We ran r2SCAN meta-GGA on MnFe6Ge6 [P6/mmm] and found that its atomic volume is 14 Å³/atom.
We ran r2SCAN meta-GGA on Rb2Ga2O(OH)6 [Aea2] and found that its atomic volume is 12 Å³/atom.
We ran r2SCAN+rVV10 on C12H14CdI2N2 [C2/c] and found that its atomic volume is 12 Å³/atom.
When K<sub>2</sub>NpI<sub>2</sub>Cl<sub>4</sub> [I4/mmm, tetragonal] is calculated with r2SCAN+U, the atomic volume is 36 Å³/atom.
We ran r2SCAN meta-GGA on MnZn<sub>3</sub> [P6<sub>3</sub>/mmc, hexagonal] and found that its atomic volume is 14 Å³/atom. In experiments on MnZn3 (Pm-3m), the volume is 14.38 Å³/atom (diffraction).
We ran r2SCAN meta-GGA on ScMgPdPt [P4mm] and found that its atomic volume is 17 Å³/atom.
We ran r2SCAN meta-GGA on InRuO4 [P2/c] and found that its atomic volume is 12 Å³/atom.
We ran r2SCAN meta-GGA on Ni3Sb2 [Ibam] and found that its atomic volume is 16 Å³/atom.
When Ca2CuRh3O8 [Cm] is calculated with r2SCAN+U, the atomic volume is 13 Å³/atom.
We ran r2SCAN meta-GGA on HfZr3Co2 [Fmm2] and found that its atomic volume is 18 Å³/atom.
When Ba<sub>2</sub>BiNbO<sub>6</sub> [C2/m, monoclinic] is calculated with r2SCAN meta-GGA, the atomic volume is 16 Å³/atom.
We ran r2SCAN+rVV10 on C<sub>14</sub>H<sub>24</sub>LiP [P-1, triclinic] and found that its atomic volume is 8 Å³/atom.
When Nb<sub>3</sub>MoRu<sub>2</sub> [Cmmm, orthorhombic] is calculated with r2SCAN meta-GGA, the atomic volume is 16 Å³/atom.
When CaYPt2 [P4/mmm] is calculated with r2SCAN meta-GGA, the atomic volume is 21 Å³/atom.
When VF<sub>5</sub> [P2<sub>1</sub>2<sub>1</sub>2<sub>1</sub>, orthorhombic] is calculated with r2SCAN+rVV10, the atomic volume is 12 Å³/atom. In the lab, VF5 (Pnma) shows a volume of 14.16 Å³/atom (diffraction).
We ran r2SCAN meta-GGA on In2GaSn [Fm-3m] and found that its atomic volume is 25 Å³/atom.
We ran r2SCAN+U on Sr<sub>2</sub>CuNpO<sub>6</sub> [C2/m, monoclinic] and found that its atomic volume is 14 Å³/atom.
We ran r2SCAN meta-GGA on BaIrPdGe2 [I-4m2] and found that its atomic volume is 22 Å³/atom.
When fluorite-type TbH<sub>2</sub> is calculated with r2SCAN meta-GGA, the atomic volume is 12 Å³/atom. Experimentally, TbH2 (Fm-3m) has a volume of 12.03 Å³/atom (diffraction).
When the cesium lutetium arsenide Cs3LuAs2 [Ibam, no. 72] is calculated with r2SCAN+rVV10, the atomic volume is 41 Å³/atom.
When Na2Mn2S3 [C2/c] is calculated with r2SCAN meta-GGA, the atomic volume is 21 Å³/atom.
When Cr<sub>4</sub>Al<sub>8</sub>Si<sub>3</sub> [P-1, triclinic] is calculated with r2SCAN meta-GGA, the atomic volume is 14 Å³/atom.
When (CH<sub>3</sub>NH<sub>3</sub>)<sub>2</sub>NaRuBr<sub>6</sub> [C2/m, monoclinic] is calculated with r2SCAN+rVV10, the atomic volume is 14 Å³/atom.
When C16H10AgClN2O4 [Pc] is calculated with r2SCAN+rVV10, the atomic volume is 10 Å³/atom.